DFT results

We ran GGA-PBE on tetragonal hafnium oxide and found that its calculated minimum vertical band gap is 4.943 eV. Measurements on HfO2 (monoclinic, P21/c) find a smallest direct gap of 5.61 eV (powder, 300 K, diffuse reflectance).

When WMo3S8 [Pmm2] (+3% biaxial strain in the (010) plane, other dimensions held) is calculated with optB86b-vdW, the directionally averaged hole effective mass (harmonic mean) is 0.686 mₑ.

We ran HSE06@PBE on AlGa<sub>4</sub>InN<sub>6</sub> [Cm] and found that its calculated energy gap is 2.79 eV.

We ran GGA-PBEsol on a 2D slab of InSe (indium monoselenide) (-1.2% uniaxial strain in its plane, at right angles to a shortest lattice vector) (remark: doubtful) and found that its directionally averaged hole effective mass (harmonic mean) is 3.715 mₑ.

We ran LDA on SnNbPb<sub>2</sub>O<sub>6</sub> [I4mm] and found that its density of electronic states g(E) within roughly 0.2 eV on either side of the Fermi level is 0.473 states/eV per atom.

We ran GGA-PBEsol on Ga<sub>2</sub>Co<sub>3</sub>Mn<sub>3</sub>N<sub>2</sub> [Pmmm] and found that its formation enthalpy is -0.33 eV atom⁻¹.

We ran GGA-PBEsol on Fe2PtNi [I4/mmm] and found that its cell volume per atom is 12.1 A^3/atom.

We ran LDA on a sheet of SnSb2Se2Te2 (+3.2% uniaxial strain along a shortest lattice vector, other dimensions held) (remark: doubtful) and found that its vacuum work function is 4.92 eV.